First-principles data

| Formula | Space group | System | measured | Theory | Result |
|---|---|---|---|---|---|
| rhombohedral SbFeO3 | #161 | (0001) biaxial strain, ε = -0.5% | - | GGA-PBEsol | largest atomic spin magnetic moment 3.435 Bohr magnetons; strain energy Es 0.537 meV per atom; average in-plane normal stress (+ tensile, − compressive) -1.291 GPa |
| SnGa | P63mc | - | - | GGA-PBE | N(EF) 0.406 states/eV per atom; mean magnitude of the group velocity on the Fermi surface 8.894 10⁵ m/s |
| GaBAl4N6 | Cm | - | - | GGA-PBEsol | V/N 9.8 Å^3/atom |
| tetragonal Ba2Hf2N3F3 | #115 | - | - | HSE06@PBE | theoretical smallest direct gap 3.563 eV |
| orthorhombic Ba4Ti3O10 | #64 | 3 GPa | - | GGA-PBEsol | theoretical smallest direct gap 2.001 eV |
| cubic C | #227 | 12 GPa | C (Fd-3m) at ambient pressure: smallest direct gap 7.3 eV (ultraviolet reflectance with Kramers-Kronig analysis) | WC | theoretical smallest direct gap 5.653 eV |
| trigonal ordered In0.5Al0.5N | #156 | uniaxial strain ε = +0.75% along [0001] | In0.5Al0.5N (alloy, wurtzite, P63mc): optical gap 2.56 eV (film, sputtered on sapphire, degenerate n-type 10^20-10^21 cm-3, Burstein-Moss shifted) | GGA-PBEsol | theoretical smallest direct gap 0.868 eV |
| monoclinic MnSnTa2O8 | #12 | (100) biaxial strain, ε = +2.4% | - | PW91 | magnetization M 0.42 μ_B/atom |
| cubic NaAsF6 | #225 | - | - | HSE | theoretical bandgap energy 7.85 eV |
| wurtzite InP | P63mc | -3% biaxial strain in the (11-20) plane | unstrained InP (F-43m): volume 25.03 Å³/atom (diffraction) | GFN1-xTB (tight binding) | V/N 25.9 Å^3/atom |
| rhombohedral AuAg2PdIn | #160 | (0001) biaxial strain, ε = -3.6% | - | MACE-MPA-0 (machine-learned potential) | strain energy Es 16.45 meV per atom; average in-plane normal stress (+ tensile, − compressive) -4.328 GPa |
| cubic SrSnO3 | #221 | 4 GPa | SrSnO3 (Pnma) at ambient pressure: band gap 4.1 eV | GGA-PBEsol | theoretical bandgap energy 1.67 eV |